{"formula": "tetragonal BaSe₃", "sg": "P-42₁m", "case": "keeping the BaTe₃ lattice", "xc": "PBEsol", "remark": "without LO-TO splitting", "top optical phonon [cm⁻¹]": 233}
{"formula": "tetragonal In₄NP₂As", "sg": "P-4m2", "xc": "PET-OMat-S (machine-learned potential)", "remark": "without LO-TO splitting", "top optical phonon [cm⁻¹]": 384}
{"formula": "cubic BiCo₄In₄Sb₃", "sg": "P-43m", "case": "ε_[110] = +1%, uniaxial", "xc": "r2SCAN", "remark": "without LO-TO splitting", "top optical phonon [cm⁻¹]": 194}
{"formula": "tetragonal SiS₂", "sg": "P4₂/nmc", "xc": "rev-vdW-DF2", "remark": "without LO-TO splitting", "top optical phonon [cm⁻¹]": 630, "measured": "SiS2 (bulk chain structure of edge-sharing tetrahedra, Ibam): highest zone-centre phonon = 630 cm⁻¹ (Raman)"}
{"formula": "tetragonal ordered Sr₀.₅Ca₀.₅IrSi", "sg": "P4mm", "xc": "HSE06", "remark": "without LO-TO splitting", "top optical phonon [cm⁻¹]": 387}
{"formula": "rhombohedral SnPb₃STe₃", "sg": "R3m", "case": "ε_[0001] = +2%, uniaxial", "xc": "r2SCAN", "remark": "without LO-TO splitting", "top optical phonon [cm⁻¹]": 185}
{"formula": "tetragonal RuBaP", "sg": "P4/nmm", "xc": "MACE-MPA-0 (machine-learned potential)", "remark": "without LO-TO splitting", "top optical phonon [cm⁻¹]": 319}
{"formula": "rhombohedral PbSn₄Si₃", "sg": "R3m", "xc": "r2SCAN", "remark": "without LO-TO splitting", "top optical phonon [cm⁻¹]": 442}
{"formula": "rhombohedral Sc₂SbAsO₆", "sg": "R3m", "case": "under biaxial strain of -0.8% in the (10-10) plane", "xc": "PET-OMat-S+D3(BJ) (machine-learned potential)", "remark": "without LO-TO splitting", "top optical phonon [cm⁻¹]": 746}
{"formula": "cubic Cu₄PtTi", "sg": "F-43m", "xc": "EAM (force field)", "remark": "without LO-TO splitting", "top optical phonon [cm⁻¹]": 408}
{"formula": "YGaN2", "sg": "P-4m2", "xc": "PBEsol", "remark": "without LO-TO splitting", "top optical phonon [cm⁻¹]": 602}
{"formula": "monoclinic ordered Sn₀.₅Ge₀.₂₅Si₀.₂₅", "sg": "C2", "case": "ε_[100] = -1.2%, uniaxial", "xc": "r2SCAN", "remark": "without LO-TO splitting", "top optical phonon [cm⁻¹]": 438}